Simulation summary

Formula  Symmetry  System  Method  Remark  Result  expt.
Ge4SiSe6  Cc  (31-1) surface  r2SCAN+rVV10  perhaps lowered by a distortion  surface energy 0.32 J/m²  -
YTe  P63/mmc  -  r2SCAN+rVV10  -  magnetic moment 0.00 μB per atom  -
ZrCuGe  #62  -  DFT (PBEsol)  -  density 7.99 g/cm³; energy above competing phases -40 meV/atom; states at Fermi level 0.43 per eV per atom  -
Mg(OH)F  Pnma  -  DFT (r2SCAN)  -  formation energy -2.64 eV per atom  -
KCuSc2Se4  #63  -  r2SCAN+rVV10  -  density 4.66 g/cm³; energy above competing phases 11 meV/atom; cohesive energy 4.62 eV/atom  -
ScNb4C4  #12  -  DFT (r2SCAN)  -  shear modulus 148 GPa; Young's modulus 365 GPa  -
Y8MnSc18N27  #12  -  r2SCANh  -  theoretical band gap 0.98 eV  -
Ti5Zn2Al  #139  (001) facet  DFT (r2SCAN)  -  surface energy 1.81 J/m²  -
pyrite-type PtP2  Pa-3  (201) surface  r2SCAN+rVV10  may be polar  surface energy 2.25 J/m²  -
LiTb2Pd5  #139  (211) facet  DFT (r2SCAN)  -  surface energy 1.48 J/m²  -
Mn13Fe2  #113  -  DFT (r2SCAN)  -  density 6.69 g/cm³; energy above competing phases 73 meV/atom; cohesive energy 3.35 eV/atom; states at Fermi level 0.52 per eV per atom  -
Pt7Cu  #225  -  DFT (r2SCAN)  -  density 19.95 g/cm³; energy above competing phases -10 meV/atom; cohesive energy 5.52 eV/atom; states at Fermi level 1.17 per eV per atom  density = 19.958 g/cm³ (kitagohaite, Ca7Ge type, calculated from X-ray cell)
MgNb2O6  #12  -  hybrid DFT (HSE06)  -  theoretical least direct gap 5.50 eV  MgNb2O6 (Pbcn): optical gap = 4.2 eV (single crystal, 15 K, optical absorption edge)
MgHg2Te3  Cc  -  hybrid DFT (HSE06)  -  magnetic moment 0.00 μB per atom  -
Ba(BF4)F  #31  -  hybrid DFT (HSE06)  -  theoretical least direct gap 10.22 eV  -
YPt3Al2  #194  (0001) facet  DFT (r2SCAN)  on the Y side of (0001), next to Y  energy of H2S's fragments side by side in r2SCAN -3.28 eV  -